compound  space group  case  lab value  method  remark  result
trigonal GaBP2  #156  -  -  DFT (PBE)  -  elastic constant C13 35.20 GPa; elastic constant C33 291.5 GPa; elastic constant C44 65.51 GPa; Poisson's ratio (Hill average) 0.195; Vickers hardness (empirical estimate) 11.89 GPa; longitudinal speed of sound in a polycrystal 7.506 km/s
hexagonal BN  #187  biaxial ε∥ = -2.4%, (0001) plane  -  GFN1-xTB (tight binding)  -  lowest optical phonon at the zone centre (negative if imaginary) 11.24 cm⁻¹
hexagonal MoN  #194  -  MoN (hexagonal): density 9.2 g/cm³ (298 K)  DFT (PBE)  -  lattice constant a 2.860 Å; lattice constant c 11.41 Å; density 9.035 g/cm³; mean distance to the nearest neighbour 2.166 Å; shortest distance from N to its first shell of neighbours 2.150 Å; longest distance from N to its first shell of neighbours 2.215 Å
As2S3  -  freestanding sheet, +1% in-plane uniaxial strain perpendicular to the shortest lattice vector  -  PBEsol+D3  -  energy relative to the unstrained cell 0.440 meV/atom; uniaxial stress, positive in tension 0.355 N/m
Mg2Pb  Fm-3m  +1.5% uniaxial strain along [001]  -  EAM (force field)  without LO-TO splitting  highest zone-center phonon 160 cm⁻¹
Pt4Pd2Si3  Amm2  -  -  DFT (PBE)  -  longest distance from Si to its first shell of neighbours 2.926 Å
Ta  Im-3m  -  bulk modulus 197 GPa (polycrystal, 293 K)  DFT (PBEsol)  -  bulk modulus 209 GPa
trigonal Cd3Hg3SSe5  #156  -  -  MACE-MPA-0+D3(BJ) (machine-learned potential)  -  lowest optical phonon at the zone centre (negative if imaginary) 14.55 cm⁻¹
monoclinic ZnSiO3  #8  -  ZnSiO3 (C2/c): volume 11.05 Å³/atom (diffraction)  r2SCAN meta-GGA  -  volume 10.2 Å³ per atom
trigonal SiGe15  #156  ε_biax = +2% in the (0001) plane, all other strains zero  -  DFT (PBEsol)  -  mean distance to the nearest neighbour 2.476 Å; shortest distance from Si to its first shell of neighbours 2.444 Å; longest distance from Si to its first shell of neighbours 2.476 Å
orthorhombic Pb2TeSe  #26  -  PbSe0.5Te0.5 (alloy, Fm-3m): band gap 0.3 eV (300 K, optical gap)  rev-vdW-DF2  -  computed band gap 0.47 eV
hexagonal InAlS3  #194  +1% [11-20] uniaxial strain, lateral dimensions fixed  -  DFT (PBEsol)  without LO-TO splitting  highest zone-center phonon 439 cm⁻¹
AlTaO4  Pbcn  +1.6% biaxial strain in the (010) plane  -  DFT (PBEsol)  -  longest distance from Al to its first shell of neighbours 1.918 Å; strain normal to the (010) plane -1.232 %
trigonal PtTa4C4Sn  #156  -  -  PET-OMat-S (machine-learned potential)  -  formation energy 0.05 eV per atom
rhombohedral ScRuFe2O6  #146  -  -  DFT (PBEsol)  -  formation energy -1.84 eV per atom
orthorhombic WMo3S2Te6  #44  -  -  rev-vdW-DF2  -  formation energy -0.39 eV per atom
Fe3CoB4  Pm  -3.6% uniaxial strain along [010]  -  DFT (PBEsol)  -  volume 7.6 Å³ per atom
orthorhombic HfZr3O8  #38  biaxial ε∥ = +0.5%, (010) plane  -  r2SCAN meta-GGA  doubtful  hole mass (harmonic mean over directions) 1.285 m_e
rhombohedral In4AlP5  #160  -  Al0.2In0.8P (P63mc): band gap 1.8 eV (nanostructure, 300 K, broad cathodoluminescence peak assigned to the shell)  PBE0  -  computed smallest direct gap 2.427 eV
zincblende CdS  -  biaxial ε∥ = +1.5%, (111) plane  unstrained CdS (sphalerite, F-43m): band gap 2.4 eV  GW (G0W0@PBE)  -  computed smallest direct gap 1.808 eV
rhombohedral GaAlN2  #160  biaxial ε∥ = +2%, (0001) plane  -  DFT-LDA  -  computed smallest direct gap 2.655 eV
Sc2TiSiO7  Cm  -  -  RPBE  -  computed smallest direct gap 4.133 eV
tetragonal CdHgSe2  #115  -  -  DFT-LDA  -  lowest optical phonon at the zone centre (negative if imaginary) 27.11 cm⁻¹
AgY2Zn8In  Pmmm  -  -  r2SCAN meta-GGA  doubtful: it includes the strain energy of another functional's geometry  formation energy -0.28 eV per atom